DFT results

When ZrO2 (Fm-3m) is measured, the volume is 11.34 Å³/atom (diffraction).
Q: What does PW91 give for cubic zirconia?
A: The average volume per atom is 11.0 Å³/atom.

Task: estimate the PET-OMat-S (machine-learned potential) result for orthorhombic ordered Cd₀.₅Hg₀.₅S in Pmm2 (-1% biaxial strain in the (100) plane).
Answer: strain-induced change in total energy 1.346 meV/atom and mean in-plane stress (negative in compression) -0.817 GPa